{"compound": "Hg2Zn3SeTe4", "space_group": "Imm2, No. 44", "system": "(001)-plane biaxial strain: +3%", "method": "DFT (LDA)", "unit-cell parameter a [Å]": 4.434, "length of lattice vector b [Å]": 4.452, "lattice constant c [Å]": 29.29, "ρ [g/cc]": 6.815, "⟨dNN⟩ [Å]": 2.635, "shortest Zn–neighbor distance in the first coordination shell [Å]": 2.501}
{"compound": "titanium orthosilicate (TiSiO4)", "space_group": "Cmmm, No. 65", "method": "HSEsol", "computed Eg (direct) [eV]": 2.581}
{"compound": "copper zinc tin sulfide (Cu2ZnSnS4)", "space_group": "I-4, No. 82", "system": "under uniaxial strain of +4.5% in the [100] direction", "method": "DFT-PBE", "strain energy [meV/atom]": 6.378, "stress along the uniaxial loading direction (positive for tension) [GPa]": 2.347}
{"compound": "barium lead tin oxide BaPbSn2O6", "space_group": "P4/mmm, No. 123", "method": "DFT-r2SCAN", "conduction-band effective mass [m0]": 0.23}
{"compound": "NaIO2F2", "space_group": "Cmcm, No. 63", "method": "DFT-PBEsol", "formation energy from the elements [eV/atom]": -1.53, "observed": "formation enthalpy -848.7 kJ/mol (298 K, solution calorimetry)"}
{"compound": "Y4N3F3", "space_group": "P2/m, No. 10", "method": "DFT-PBE", "volume per atom [A^3/atom]": 15.5}
{"compound": "intermetallic NbW2", "space_group": "Fmmm, No. 69", "method": "MACE-MPA-0 (machine-learned potential)", "formation energy from the elements [eV/atom]": -0.06}
{"compound": "K2SnGeCl6", "space_group": "P4/mmm, No. 123", "method": "DFT-PBEsol", "ρ [g/cc]": 2.641, "⟨dNN⟩ [Å]": 2.824, "unit-cell parameter a [Å]": 5.331, "lattice constant c [Å]": 10.67, "mean bond length between the K site and its 12 nearest neighbours [Å]": 3.773}
{"compound": "2H-elemental silver", "method": "DFT (LDA)", "remark": "without LO-TO splitting", "ω_max(Γ) [cm-1]": 188}
{"compound": "rhodium sesquioxide (Rh2O3)", "space_group": "R-3c, No. 167", "system": "+1.6% (0001) biaxial strain, out-of-plane dimension fixed", "method": "SevenNet-0+D3(BJ) (machine-learned potential)", "strain energy [meV/atom]": 8.239, "mean in-plane stress σ∥ (positive = tensile) [GPa]": 7.242}
{"compound": "γ′-Fe4C", "space_group": "Pm-3m, No. 221", "method": "DFT-r2SCAN", "remark": "doubtful", "formation energy from the elements [eV/atom]": 0.14}
{"compound": "magnesium zirconium trioxide (MgZrO3)", "space_group": "Cm, No. 8", "system": "(001)-plane biaxial strain: -1.2%", "method": "HSE06@PBE", "computed bandgap [eV]": 4.88}
{"compound": "sodium antimonide NaSb2", "space_group": "Fd-3m, No. 227", "system": "cell parameters taken from NaBi2", "method": "DFT-PBEsol", "computed bandgap [eV]": 0.00}
{"compound": "PtNi3GeSi3", "space_group": "Pm, No. 6", "system": "under uniaxial strain of +3% in the [100] direction", "method": "DFT-PBEsol", "unit-cell parameter a [Å]": 5.423, "length of lattice vector b [Å]": 3.360, "lattice constant c [Å]": 5.727, "ρ [g/cc]": 8.404, "⟨dNN⟩ [Å]": 2.326, "shortest Ge–neighbor distance in the first coordination shell [Å]": 2.363}
{"compound": "intermetallic Ti2AgCu", "space_group": "P4mm, No. 99", "system": "(001)-plane biaxial strain: +0.75%", "method": "DFT-r2SCAN", "volume per atom [A^3/atom]": 15.6}
{"compound": "HfZrTiSiO8", "space_group": "I-4m2, No. 119", "system": "(110)-plane biaxial strain: -1%", "method": "DFT-PBE", "conduction-band effective mass [m0]": 1.72}